At the PBEsol level, RuNiSi2 [P2_1, No. 4] (under biaxial strain of -1.2% in the (001) plane) shows an atomic volume of 12 Å³ per atom. At the GFN1-xTB (tight binding) level, ordered Al0.5Ga0.5As [Cm, No. 8] shows an atomic volume of 23 Å³ per atom. According to r2SCAN, ScGa3O6 [Cm, No. 8] (under biaxial strain of +2% in the (001) plane) has an atomic volume of 11 Å³ per atom. According to r2SCAN+rVV10, Si5CGe4 [Imm2, No. 44] (under biaxial strain of +1% in the (001) plane) has an atomic volume of 19 Å³ per atom. According to PBE, NaSrIn3P4 [P-43m, No. 215] has an atomic volume of 28 Å³ per atom. According to PET-OMat-S (machine-learned potential), InGaAlSb3 [P3m1] (+2.25% uniaxial strain along [1-100]) has an atomic volume of 33 Å³ per atom. According to PET-OMat-S (machine-learned potential), Pb2CGe [Pm, No. 6] has an atomic volume of 23 Å³ per atom. At the PBE level, NaCl-type HfC shows an atomic volume of 13 Å³ per atom. According to PET-OMat-S (machine-learned potential), HfWTi3C5 [R3m, No. 160] has an atomic volume of 11 Å³ per atom. At the PBEsol level, ordered Hf0.5Ti0.5MoO4 [Pm, No. 6] (external pressure of 8 GPa) shows an atomic volume of 11 Å³ per atom. At the MACE-MPA-0 (machine-learned potential) level, Li2MgPb [P63/mmc] shows an atomic volume of 23 Å³ per atom. In the lab, Li2MgPb (Fm-3m) shows a volume of 19.49 Å³/atom (diffraction). At the r2SCAN level, ordered ZnSn0.5Si0.5O3 [R3, No. 146] shows an atomic volume of 10 Å³ per atom. At the optB88-vdW level, HfTaC2 [R-3m] shows an atomic volume of 12 Å³ per atom. At the PW91 level, AuIn3 [C2/m, No. 12] shows an atomic volume of 26 Å³ per atom. At the PET-OMat-S (machine-learned potential) level, L12-ordered CuAu3 shows an atomic volume of 16 Å³ per atom. In experiments on it, the volume is 17.07 Å³/atom (diffraction). At the PBEsol level, ordered In0.5Al0.5P0.25As0.75 [R3m, No. 160] shows an atomic volume of 20 Å³ per atom.